Computed values

r²SCAN gives BaPbTe2 [R-3m, rhombohedral] an E_form of -1.29 eV atom⁻¹.
modified Tersoff (force field) gives Si [Ia-3] (at 8 GPa) (remark: without LO-TO splitting) a highest phonon wavenumber at q = 0 (without LO–TO splitting) of 587 cm⁻¹. Measurements on Si (diamond cubic, Fd-3m) at ambient pressure find a highest zone-centre phonon of 520.4 cm⁻¹ (Raman spectroscopy).